Simulation summary

monoclinic WO3 [#14] by optB86b-vdW → unit-cell parameter a 7.450 angstrom, b 7.405 angstrom, unit-cell parameter c 10.502 angstrom, ∠(a, c) 133.65 deg; vs lab value: a = 7.297, b = 7.528, c = 7.68 Å (monoclinic, powder, P21/n setting, XRD Rietveld refinement, on the paper's own axes)
cubic Y2O3 [Ia-3] by r2SCAN → elastic stiffness constant C33 223 GPa, elastic stiffness constant C44 74.6 GPa, elastic stiffness constant C66 74.6 GPa; vs lab value: C44 74.6 GPa (cubic)
dwornikite (NiSO4·H2O) by vdW-DF3-opt2 → K_0 72 GPa; vs lab value: bulk modulus 60 GPa (monoclinic kieserite type (alpha), high-pressure crystallography)
La2O2(SO4) [#15] by BLYP → unit-cell parameter a 14.652 angstrom, b 4.375 angstrom, unit-cell parameter c 8.565 angstrom, ∠(a, c) 107.19 deg; vs lab value: a = 14.349, b = 4.285, c = 8.386 Å (powder, neutron and X-ray diffraction, on the paper's own axes)
A-type Pr2O3 [#164] by PBEsol → enthalpy of formation -3.35 eV per atom; vs lab value: formation enthalpy -1810 kJ/mol (powder, 298.15 K, assessed solution calorimetry)
cubic GeTe [Fm-3m] by r²SCAN+D3 → enthalpy of formation -0.01 eV per atom; vs lab value: GeTe (R3m): formation enthalpy -7.8 kcal/mol, or -0.169 eV/atom (298 K)
KTP-type RbTiO(AsO4) by RPBE (remark: of the electrons alone, at long wavelengths) → index of refraction (n) 1.91, n_max − n_min 0.0707; vs lab value: refractive index 1.9184 (at 633 nm, greatest principal value), size of the birefringence 0.0782 (at 1064 nm)
NaFeO2 [#33] by revPBE+D3 (remark: in its own antiferromagnetic order) → net magnetization 0.00 μ_B/atom; vs lab value: NaFeO2 (R-3m): saturation moment per atom 1.25 μB (in a saturating field, pulsed-field magnetization to 25 T)
alpha-NaVO3 [C2/c] by r²SCAN0 → calculated band gap 6.11 eV; vs lab value: band gap 3.1 eV (powder, 295 K, diffuse reflectance)
BiTeI [P3m1] by r²SCAN+rVV10 → average volume per atom 38.4 Å3/atom
hexagonal close-packed Tl by AM05 → shear modulus (isotropic average) 6.89 GPa, polycrystalline elastic modulus E 19.3 GPa, effective isotropic Poisson ratio 0.403, elastic stiffness constant C11 39.4 GPa, elastic stiffness constant C12 30.7 GPa, elastic stiffness constant C13 25.9 GPa; vs lab value: shear modulus 2.71 GPa, Young's modulus 7.94 GPa (polycrystal, 298 K), Poisson's ratio 0.45 (α-Tl, hcp), C11 41.9 GPa (α-Tl, hcp), C12 36.6 GPa (hexagonal, single crystal, 298 K), C13 29 GPa (hexagonal, single crystal, 298 K, adiabatic)
KY(TeO3)2 [Pnma] by PBEsol → enthalpy of formation -1.92 eV per atom
NbSe3 [P21/m] by BLYP (remark: it relaxed far from the starting structure) → average volume per atom 43.7 Å3/atom; vs lab value: volume 21.30 Å³/atom (diffraction)
K2Hg(CN)4 [#227] by r2SCAN → elastic stiffness constant C33 22.0 GPa, elastic stiffness constant C44 2.3 GPa, elastic stiffness constant C66 2.3 GPa
SrIn2O4 [Pnma], on the r2SCAN structure by DD-r²SCANH with spin-orbit coupling → calculated direct gap E_g^dir 4.55 eV; vs lab value: band gap 3.6 eV (tunnel structure)
Sr(OH)2 [#62] by vdW-DF3-opt2 → average volume per atom 11.5 Å3/atom
helvine (Be3Mn4Si3O12S) by r2SCAN → average volume per atom 12.2 Å3/atom; vs lab value: volume 12.14 Å³/atom (diffraction)
layered monoclinic GeS2 by B3LYP (remark: it relaxed far from the starting structure) → average volume per atom 51.6 Å3/atom; vs lab value: volume 25.78 Å³/atom (diffraction)
hcp Os by HSEsol → Θ_D 511 K; vs lab value: Debye temperature 500 K (hexagonal)
perovskite KZnF3 [Pm-3m] by BLYP → K_0 66 GPa; vs lab value: bulk modulus 80 GPa (adiabatic)
Ba2GdInSe5 [#36] by r2SCAN → average volume per atom 30.9 Å3/atom; vs lab value: volume 29.57 Å³/atom (153 K, diffraction)
Co2SiO4 [Pnma] by vdW-DF3-opt2 → spin magnetic moment μ_S on the cobalt atom 2.42 μB; vs lab value: ordered moment 3.9 μB (for Co, 4.2 K, Co1 (4a) site, neutron diffraction)
Ta4AlC3 [P63/mmc] by revPBE+D3 → average volume per atom 12.4 Å3/atom; vs lab value: volume 12.64 Å³/atom (293 K, diffraction)
T′-phase Nd2CuO4 by r²SCAN+D4 (remark: the highest polar mode's) → TO phonon frequency at Γ 515 cm-1
SrHI3O9 [#14], geometry: r2SCAN by G0W0 and the Bethe-Salpeter equation, for the lowest exciton, which may be dark or indirect → calculated optical bandgap (E_g^opt) 4.52 eV
tongbaite (Cr3C2) by PBEsol → net magnetization 0.00 μ_B/atom
BaV2O6·H2O [#19] by optB86b-vdW → K_0 35 GPa
Cs2HgSn3S8 [#19] by r2SCAN → unit-cell parameter a 7.782 angstrom, b 12.748 angstrom, unit-cell parameter c 18.138 angstrom; vs lab value: a = 7.667, b = 12.341, c = 17.901 Å (293 K, diffraction, on the paper's own axes)
SbF3 [#40] by MACE-MPA-0 (a learned potential that was trained on PBE), at its own relaxed structure and not DFT's → average volume per atom 18.8 Å3/atom; vs lab value: volume 16.76 Å³/atom (diffraction)
WAl4 [#8] by r2SCAN → average volume per atom 15.8 Å3/atom
wurtzite CuH by vdW-DF3-opt2 → K_0 112 GPa; vs lab value: bulk modulus 72.5 GPa (298 K, DAC XRD compression)
CuCrO2 [#166] by PBE → K_0 150 GPa; vs lab value: bulk modulus 156.7 GPa (powder, high-pressure X-ray diffraction)